PET-OMat-S (machine-learned potential) gives Al4 Mg1 Sr1 (P6/mmm, hexagonal) an average volume per atom of 22.8 Å³/atom.
r²SCAN+D3(BJ) gives CTe2 (Pnma) an average volume per atom of 34.8 Å³/atom.
r²SCAN+SOC predicts that Ag1 Cu3 Ru2 (Amm2, orthorhombic) (-1.5% uniaxial strain along [001]) has an average volume per atom of 13.3 Å³/atom.
SevenNet-l3i5+D3(BJ) (machine-learned potential) gives Ba2 O1 Se3 Si1 (P21/m, monoclinic) an average volume per atom of 30.0 Å³/atom.
DFT-PBEsol gives Ge2Bi2Te5 (Cm) (+0.8% biaxial strain in the (100) plane) an average volume per atom of 31.7 Å³/atom.
Experimentally, C12H4I4O2S4 (P-1) has a volume of 17.76 Å³/atom (300 K, diffraction). MACE-MPA-0+D3(BJ) (machine-learned potential) gives C12H4I4O2S4 (P-1) (remark: doubtful: it relaxed to a cell whose proportions differ from the given one's by over 8%) an average volume per atom of 17.4 Å³/atom.
When unstrained InSb (F-43m) is measured, the volume is 34.12 Å³/atom (diffraction). TPSS gives zinc-blende InSb (F-43m) (+0.8% biaxial strain in the (110) plane) an average volume per atom of 36.3 Å³/atom.
SevenNet-l3i5 (machine-learned potential) gives In1 Mg1 Pb1 Sn1 (P4mm, tetragonal) (remark: doubtful: it relaxed to a cell whose proportions differ from the given one's by over 8%) an average volume per atom of 27.2 Å³/atom.
DFT-PBEsol predicts that O6 Pb2 Sc1 Ta1 (P4/mmm, tetragonal) (at 16 GPa) has an average volume per atom of 12.3 Å³/atom.
DFT (LDA) gives Al2 As1 In1 Sb2 (Cm, monoclinic) an average volume per atom of 28.1 Å³/atom.
hybrid DFT (HSE06) predicts that Nb1 Pd2 (Immm, orthorhombic) (+2.4% biaxial strain in the (001) plane) has an average volume per atom of 15.9 Å³/atom.
DFT (r2SCAN) predicts that anhydrous copper nitroprusside (FeCuC5N6O) (+1.6% biaxial strain in the (110) plane) has an average volume per atom of 20.1 Å³/atom.
SevenNet-0 (machine-learned potential) gives Co1 Pt3 Si8 Ti2 W2 (C2/m, monoclinic) (remark: doubtful: it relaxed to a cell whose proportions differ from the given one's by over 8%) an average volume per atom of 14.4 Å³/atom.
Experiment gives C6H3F3 (C2/c) a volume of 11.65 Å³/atom (233 K, diffraction). r²SCAN+D3(BJ) predicts that C6H3F3 (C2/c, monoclinic) has an average volume per atom of 10.7 Å³/atom.
HISS predicts that In5 Pd1 Y3 (P-62m, hexagonal) (+1.5% uniaxial strain along [1-100]) has an average volume per atom of 24.0 Å³/atom.
SevenNet-l3i5 (machine-learned potential) predicts that Ac2 Cl2 Se1 Te1 (P-3m1, trigonal) has an average volume per atom of 30.6 Å³/atom.
Measurements on unstrained Ag2 Ge1 S3 (Cmc21) find a volume of 22.06 Å³/atom (diffraction). SOGGA gives Ag2 Ge1 S3 (Cmc21, orthorhombic) (-3.6% uniaxial strain along [010]) an average volume per atom of 21.1 Å³/atom.
HISS gives In1 Mg3 Pb2 Pd2 Ru1 (Amm2, orthorhombic) an average volume per atom of 19.2 Å³/atom.
Experiment gives Se (P21/c) a volume of 29.81 Å³/atom (299 K, diffraction). HSE06+D3(BJ) predicts that Se (R-3m) has an average volume per atom of 24.1 Å³/atom.
In the lab, Al2 Se3 (Cc) shows a volume of 24.63 Å³/atom (diffraction). AM05 gives Al2 Se3 (Imm2, orthorhombic) an average volume per atom of 25.5 Å³/atom.
DFT (r2SCAN) predicts that Cd1 S3 Zn2 (Cmc21, orthorhombic) has an average volume per atom of 21.3 Å³/atom.
DFT-PBEsol predicts that Al4 Cr3 Mg4 (Cm, monoclinic) has an average volume per atom of 16.7 Å³/atom.
rev-vdW-DF2 predicts that Al1 As2 B3 N2 (P-6m2, hexagonal) has an average volume per atom of 15.0 Å³/atom.
rev-vdW-DF2 gives Ge1 In1 Te3 (R-3, rhombohedral) an average volume per atom of 31.8 Å³/atom.
DFT-PBEsol predicts that C1 N3 Nb3 Ti1 (R3m, rhombohedral) (-3% biaxial strain in the (10-10) plane) has an average volume per atom of 10.0 Å³/atom.
Stillinger-Weber (force field) predicts that S3 Se2 Zn5 (R3m, rhombohedral) (-0.75% uniaxial strain along [0001]) has an average volume per atom of 21.0 Å³/atom.
In the lab, unstrained Zn2GeO4 (R-3) shows a volume of 13.41 Å³/atom (diffraction). DFT-PBEsol predicts that Zn2GeO4 (R-3) (-2% uniaxial strain along [0001]) has an average volume per atom of 13.2 Å³/atom.
PET-MAD-S 1.6 (machine-learned potential) gives Au4 Br8 Li3 Na1 (R-3m, rhombohedral) (+1.2% biaxial strain in the (0001) plane) an average volume per atom of 28.5 Å³/atom.
rVV10 gives Kr (P63/mmc) an average volume per atom of 42.0 Å³/atom.
hybrid DFT (HSE06) gives Mn1 Pd9 Ta2 (I4/mmm, tetragonal) (-2.4% uniaxial strain along [100]) (remark: not the ground state) an average volume per atom of 14.9 Å³/atom.
DFT (r2SCAN) gives B1 O4 W1 (I-4, tetragonal) an average volume per atom of 15.7 Å³/atom.
PET-OMAD-S (machine-learned potential) predicts that MgAuSb (F-43m) (-1% biaxial strain in the (001) plane) has an average volume per atom of 22.2 Å³/atom.